DFT results

r2SCAN meta-GGA predicts that Pt₇Li (space group Fm-3m) has a clean-limit coherence length (r2SCAN) of 661 nm, a λL (clean limit, r2SCAN) of 35 nm, an electron–phonon coupling constant times mean square phonon energy in r2SCAN of 86 meV² and a logarithmic moment ω_log of the Eliashberg spectral function at the r2SCAN level of 12.0 meV.
r2SCAN meta-GGA gives Os2TaAl (space group Fm-3m) an elastic shear modulus of 163 GPa and a modulus of elasticity of 412 GPa.
r2SCAN+rVV10 gives Rh₂SrSb₂ (space group P4/nmm) an E_f of -0.78 eV per atom.
r2SCAN with the gap of HSE06, with independent particles predicts that GaAsS₃ (space group Cmc2₁) has a maximum principal long-wavelength index of refraction of 3.49 and a single-oscillator energy E0 of 3.9 eV.
r2SCAN meta-GGA predicts that SnInO₂ (space group R-3m) has an elastic shear modulus of 47 GPa and a modulus of elasticity of 125 GPa.
r2SCAN meta-GGA predicts that YCu4P2 (space group R-3m) has an E_f of -0.56 eV per atom.
r2SCAN+U predicts that Ni4TiGeO8 (space group F-43m) (remark: without scattering by spins) has a r2SCAN+U phonon thermal conductivity in the a direction at 300 K from Boltzmann transport theory of 26.46 W m⁻¹ K⁻¹, a lattice contribution to the thermal conductivity along b at 300 K (Peierls–Boltzmann equation, r2SCAN with a Hubbard U correction) of 26.46 W m⁻¹ K⁻¹, a c-axis lattice thermal conductivity at 300 K from the Boltzmann transport equation with r2SCAN+U of 26.46 W m⁻¹ K⁻¹, a lattice thermal conductivity along the most conductive direction at 300 K (BTE, r2SCAN+U) of 26.46 W m⁻¹ K⁻¹ and a r2SCAN+U BTE mean phonon thermal conductivity at 300 K neglecting phonon-isotope scattering of 27.05 W m⁻¹ K⁻¹.
When BaMn2P2 (I4/mmm) is measured, the ordered moment is 4.2 μB (for Mn, give or take 0.1, at a low temperature). r2SCAN meta-GGA gives BaMn2P2 (space group I4/mmm) a maximum on-site magnetic moment of 3.70 Bohr magnetons and a Js of 0.00 T.